Calculated properties

We ran r²SCAN on orthorhombic RbInSe (space group Cmcm) and found that its volume is 34 Å3/atom. When TaNbIn (space group I4mm) is calculated with PET-OMat-S (machine-learned potential), the volume is 19 Å3/atom. We ran GGA-PBEsol on orthorhombic Mg4SSe3 (space group Pmmm) and found that its volume is 20 Å3/atom. We ran SCAN on rhombohedral InAlN2 (space group R-3m) (at 2.5 GPa) and found that its volume is 10 Å3/atom. We ran BEEF-vdW on cubic SrCaAuAs (space group F-43m) and found that its volume is 27 Å3/atom. We ran MACE-MPA-0 (machine-learned potential) on tetragonal YMnRuP2 (space group I-4m2) and found that its volume is 15 Å3/atom. When Na3HgF6 (space group R3) (at 8 GPa) is calculated with HSE, the volume is 13 Å3/atom. We ran r²SCAN on tetragonal Ag3CuCl4 (space group I-42m) and found that its volume is 25 Å3/atom. When monoclinic LaSeO3Cl (space group P2_1/m) is calculated with r²SCAN, the volume is 24 Å3/atom. We ran SevenNet-l3i5 (machine-learned potential) on tetragonal V2Co3 (space group I4/mmm) (at 16 GPa) and found that its volume is 11 Å3/atom. When hexagonal NbIrGe (space group P-6m2) is calculated with rSCAN, the volume is 15 Å3/atom. Measurements on NbIrGe (Pnma) find a volume of 15.52 Å³/atom (diffraction). We ran HSE on MoCdInF6 (space group P312) and found that its volume is 19 Å3/atom. We ran Tersoff (force field) on 4H-carborundum (at 7.5 GPa) and found that its volume is 10 Å3/atom. Measurements on SiC (R3m) at ambient pressure find a volume of 10.35 Å³/atom (diffraction). We ran GFN1-xTB (tight binding) on rhombohedral Bi2Se3 (space group R-3m) (-3% uniaxial strain along [0001]) and found that its volume is 25 Å3/atom. In experiments on unstrained Bi2Se3 (R-3m), the volume is 28.38 Å³/atom (diffraction). When Pd3Cu2AuIn6 (space group R-3) is calculated with HSE, the volume is 20 Å3/atom. We ran rSCAN on cubic Sc3AlN4 (space group Pm-3m) (+3% biaxial strain in the (001) plane) and found that its volume is 11 Å3/atom.